MnCoZn2 (P4mm) / r²SCAN / a-axis lattice constant 3.759 Å / lattice parameter c 7.326 Å
LaPdAuIn (R3m) / GGA-PBEsol / average DOS within approximately ±0.4 eV of the Fermi level 0.559 states/eV per atom
HfNbAu (100) (P4/nmm), 8.5 Å thick film / HSE06 (remark: doubtful: it includes the strain energy of another functional's geometry) / γ_surf 2.14 J m⁻²
ZrTa5Mo6 (C2/m), neutral Ta vacancy (site 2 of 3), 24-atom cell / r²SCAN / avg. 1NN radial relaxation around the defect (+ outward, − inward) -0.067 Å / largest atomic shift in the host crystal 0.077 Å
LiAgPbMnCl6 (R3) / r²SCAN / directionally averaged hole effective mass (harmonic mean) 1.039 m0 / Voigt–Reuss–Hill shear modulus 10.53 GPa / isotropic Young's modulus in the Voigt–Reuss–Hill (VRH) scheme 28.15 GPa / highest spin moment of any atom 4.566 μ_B / ΔH_mix relative to Ag2PbMnCl6 (R-3) and Li2PbMnCl6 (R-3) 2.571 meV per atom / isotropic Poisson ratio (VRH) 0.337
Ta4RhCo (P4/mcc), Cu substituting for Co, 1 in 4 / r²SCAN / ΔE_sub 0.90 eV
TaNbN (P-3m1) / LDA / average DOS within approximately ±0.4 eV of the Fermi level 0.438 states/eV per atom
GaBNP, sheet / HSE06 / E_vac − E_CBM 3.66 eV
BaCuSn (010) (C2/m), 8.7 Å thick film / optB86b-vdW (remark: doubtful: it includes the strain energy of another functional's geometry) / γ_surf 0.91 J m⁻²
A15 triniobium aluminide (Pm-3n), Ag on the Al site (Ag_{Al}), 1 in every 8 substituted / HSE06 / ΔE_sub 1.56 eV
pyrite-type tin(IV) oxide (Pa-3) / GGA-PBEsol / average volume per atom 11.2 Å³/atom; vs observed: SnO2 (P42/mnm): volume = 11.92 Å³/atom (diffraction)
V5CrC4 (Cm) / r²SCAN / average DOS within approximately ±0.4 eV of the Fermi level 0.555 states/eV per atom / ΔH_mix relative to Cr3C2 (Cmcm) and V3C2 (Cmcm) 4.002 meV per atom
VPd2NiGe2 (100) (P2_1/m), 6.2 Å thick film / r2SCAN+rVV10 (remark: doubtful: it includes the strain energy of another functional's geometry) / γ_surf 1.27 J m⁻²
Ni2HfGe2 (I4/mmm), neutral Ni vacancy (V_{Ni}), 25-atom supercell / HSE06 / average DOS within approximately ±0.4 eV of the Fermi level 0.381 states/eV per atom
MgCdHgS3 (P3m1), Cu on the Hg site (Cu_{Hg}) (site 2 of 2), 1 in every 6 substituted / r²SCAN (remark: doubtful: the moment doesn't fit the electron count, so bands are partly filled on this k-mesh) / total magnetization of the cell 0.556 μ_B / highest spin moment of any atom 0.227 μ_B
Ag2SnSe3 (010) (Fdd2), 6.4 Å thick film / HSE06 / ionization potential (IP) 5.75 eV
Zn4Al (10-11) (R-3m), 9.6 Å thick film / LDA / E_vac − EF 4.35 eV
AgCu4 (C2/m), (001) surface, 4.1 Å film / MACE-MPA-0 (machine-learned potential) / γ_surf 1.45 J m⁻²
Hf3Ni2Ge4 (C2/m) / r²SCAN / density 10.84 g cm⁻³ / avg. NN distance rNN 2.455 Å / a-axis lattice constant 10.02 Å / unit-cell edge length b 3.983 Å / lattice parameter c 7.670 Å / ∠(a, c) of the conventional cell 109.1 degrees
AgAl (I4mm) / LDA / average DOS within approximately ±0.4 eV of the Fermi level 0.359 states/eV per atom
In3Al2Sb5 (R3m), Si on the Al site (Si_{Al}) (site 2 of 2), 1 in every 8 substituted / TASK / computed widest gap in the density of states around EF 0.337 eV / computed electronic gap between occupied and empty levels 0.000 eV
tungsten diphosphide (WP2) (C2/m), Cl on the P site (Cl_{P}) (6-fold site), 1 in every 24 substituted / GGA-PBEsol / ΔE_sub 2.48 eV
bismuth selenide bromide (BiSeBr) (P3m1), two-dimensional crystal, layer count 2 / HLE17 (remark: doubtful) / ionization potential (IP) 7.20 eV
Ti2Sn (P6_3/mmc), Bi on the Ti site (Bi_{Ti}) (11-fold site), 1 in every 24 substituted / optB86b-vdW (remark: doubtful: it includes the strain energy of another functional's geometry) / ΔE_sub 2.87 eV
InAlAsSb (100) (Pmmn), 12.5 Å thick film / GGA-PBEsol / γ_surf 0.45 J m⁻²
BaAlP2O8 (P-3m1) / r2SCAN+D4 / ΔHf -2.78 eV per atom
Sr2Ag (Pnma) / r2SCAN+SOC / average DOS within approximately ±0.4 eV of the Fermi level 0.768 states/eV per atom
Ge4S2SeTe (Cc), Sb on the Te site (Sb_{Te}), 1 in every 4 substituted / rVV10 / ΔE_sub 0.96 eV
TaRuCoGa (F-43m), neutral Co antisite on the Ga site (Co_{Ga}), 32-atom supercell / GGA-PBEsol (remark: doubtful) / average DOS within approximately ±0.4 eV of the Fermi level 0.650 states/eV per atom / spin polarization near the Fermi level 34.97 % / total magnetization of the cell 3.499 μ_B / highest spin moment of any atom 1.432 μ_B
NbMnIrAl (110) (F-43m), 10.7 Å thick film / PET-OMat-S (machine-learned potential) / γ_surf 2.14 J m⁻²
CaMg6Y2 (P6/mmm) / r²SCAN / ΔHf -0.06 eV per atom
HfZrSnS6 (R3), two-dimensional crystal, 1-layer / rVV10 / cleavage energy Ecl 0.35 J m⁻²